Simulation summary

PET-MAD-S 1.6+D3(BJ) (machine-learned potential) predicts that Zn2F3I (space group Cm) (remark: without LO-TO splitting) has a top zone-centre optical mode of 490 cm^-1.

DFT-HSE06 predicts that NaKInGaF6 (space group F-43m) (+3% shear strain between [001] and [110]) has a computed minimum direct band gap of 5.248 eV, a strain energy per atom of 0.615 meV atom⁻¹ and a shear stress τ of 0.450 GPa.

optB86b-vdW gives CoNiCuSn2 (space group P3m1) a V/N of 15.7 A^3/atom.

r²SCAN+SOC gives Al2Cu (space group C2/c) a V/N of 14.3 A^3/atom. In the lab, Al2Cu (I4/mcm) shows a volume of 14.96 Å³/atom (diffraction).

N12 gives orthorhombic ordered CdS0.4Te0.6 (space group Imm2) a conduction-band effective mass of 0.07 m0.

PET-OMat-S (machine-learned potential) gives rhombohedral AlRhSr2 (space group R3m) (remark: without LO-TO splitting) a top zone-centre optical mode of 309 cm^-1.

DFT-HSE06 gives CsVSe2 (space group C2/c) a computed band-gap energy of 0.92 eV.

DFT (LDA) predicts that InAl2B2As5 (space group R3m) (remark: doubtful: it includes the strain energy of another functional's geometry) has a formation energy of 0.04 eV/atom.

DFT-PBEsol predicts that TiZn3Ga3 (space group R-3m) has a density of electronic states g(E) within roughly 0.2 eV on either side of the Fermi level of 0.315 states/eV per atom.

AM05 gives tetragonal AgCu4 (space group I4/m) a computed band-gap energy of 0.00 eV.

optPBE-vdW gives rhombohedral ordered Si2.5Ge1.5C (space group R3m) (under 6 GPa pressure) a computed band-gap energy of 0.00 eV.

DFT-r2SCAN gives monoclinic ordered Ca2Pd2Mg0.5Zn0.5 (space group C2/m) a ρ_calc of 5.121 g/cm³, an average nearest-neighbor distance of 2.770 angstrom, a unit-cell edge length a of 7.230 angstrom, a unit-cell edge length b of 8.807 angstrom, a c-axis lattice parameter of 7.206 angstrom and a cell angle beta (conventional cell) of 107.3 degrees.

r²SCAN+rVV10 gives triclinic Br4Cu2I2Te (space group P-1) a formation energy of -0.51 eV/atom.

SevenNet-0 (machine-learned potential) predicts that hexagonal barium disilicide (BaSi2) (space group P6/mmm) has a lowest zone-center optical phonon frequency (negative if imaginary) of -31.81 cm^-1.

DFT (LDA) gives monoclinic ordered AgInTe0.5Se1.5 (space group C2) a V/N of 27.8 A^3/atom.

PET-MAD-S 1.6 (machine-learned potential) gives monoclinic ordered HgPbAs0.5PSb0.5 (space group C2) a V/N of 29.8 A^3/atom.